DFT (r2SCAN) gives EuNb3S6 (space group P6322) a volume of 21.5 Å3/atom.
r²SCAN+rVV10 predicts that RbZnAs (space group P63/mmc) has a volume of 27.8 Å3/atom.
DFT (r2SCAN) gives ZrNi3Au2 (space group P63mc) (no spin) a volume of 14.3 Å3/atom.
r²SCAN+rVV10 gives CaEuP₂ (space group P-62m, #189) a volume of 24.7 Å3/atom.
r²SCAN+rVV10 predicts that PdSnTe (space group Pca2₁, #29) has a volume of 23.3 Å3/atom.
r²SCAN+rVV10 gives ilmenite-type NiMnO₃ a volume of 9.2 Å3/atom.
hybrid DFT (HSE06) gives Cs₂LiGaF₆ (space group P-3m1, #164) a volume of 17.6 Å3/atom. Experiment gives Cs2LiGaF6 (P-3m1) a volume of 17.20 Å³/atom (diffraction).
DFT (r2SCAN) predicts that YMnFeO₄ (space group P2/m, #10) has a volume of 12.7 Å3/atom.
DFT (r2SCAN) gives Mg₂RhSe₄ (space group Imma, #74) a volume of 22.4 Å3/atom.
DFT (r2SCAN) predicts that Tl₅BiO₄ (space group P-1, #2) (without spin polarization) has a volume of 23.8 Å3/atom.
DFT (r2SCAN) gives ZrSiSe (space group P4/nmm) a volume of 18.9 Å3/atom. When it is measured, the volume is 18.30 Å³/atom (diffraction).
r²SCAN+rVV10 predicts that CsBiS₂ (space group P6₃/mmc, #194) has a volume of 30.0 Å3/atom.
DFT (r2SCAN) gives Mn₄Al₁₁ (space group P-1, #2) a volume of 14.2 Å3/atom. Measurements on it find a volume of 14.45 Å³/atom (diffraction).
r²SCAN+U predicts that CsNiO2 (space group Pna21) has a volume of 17.7 Å3/atom.
DFT (r2SCAN) predicts that LiTaTeO₆ (space group P2₁, #4) has a volume of 11.3 Å3/atom.
DFT (r2SCAN) predicts that U₅ON₃ (space group P2₁/m, #11) has a volume of 15.0 Å3/atom.
r²SCAN+rVV10 gives AgAuBr₂ (space group C2/m, #12) a volume of 27.0 Å3/atom.
DFT-PBE gives RbLaS₂ (space group R-3m, #166) a volume of 31.1 Å3/atom. Measurements on it find a volume of 30.54 Å³/atom (293 K, diffraction).
DFT-PBE predicts that Y₃BiTe₃ (space group R3m, #160) has a volume of 35.4 Å3/atom.
DFT-PBE predicts that Li₂Co₅F₁₂ (space group P-1, #2) has a volume of 11.6 Å3/atom.
DFT (r2SCAN) predicts that Fe3O4 (space group Imma) has a volume of 10.4 Å3/atom. Experimentally, Fe3O4 (Fd-3m) has a volume of 10.58 Å³/atom (293 K, diffraction).
DFT (r2SCAN) gives FeNi₃Be₄ (space group Im-3m, #229) a volume of 8.8 Å3/atom.
DFT (r2SCAN) gives CrReO₅ (space group P4/n, #85) a volume of 12.3 Å3/atom.
r²SCAN+U gives CrWCl₆ (space group R-3, #148) a volume of 21.8 Å3/atom.
DFT-PBE gives SmPtSi (space group P6₃/mmc, #194) a volume of 21.0 Å3/atom.
DFT (r2SCAN) gives wurtzite GeSi a volume of 21.3 Å3/atom.
r²SCANh predicts that Ra2SiS4 (space group Pnma) has a volume of 30.2 Å3/atom.
r²SCAN+rVV10 predicts that Ta₃SiTe₆ (space group Pc, #7) has a volume of 26.2 Å3/atom.
DFT (r2SCAN) gives rock-salt NdTe a volume of 32.2 Å3/atom. In experiments on it, the volume is 30.69 Å³/atom (diffraction).
DFT (r2SCAN) gives UCuAs₂ (space group P4/nmm, #129) a volume of 19.2 Å3/atom.
DFT (r2SCAN) predicts that TlSrF₃ (space group P4/nmm, #129) has a volume of 19.1 Å3/atom.
optB86b-vdW predicts that AuIBr (space group P-1, #2) has a volume of 32.0 Å3/atom.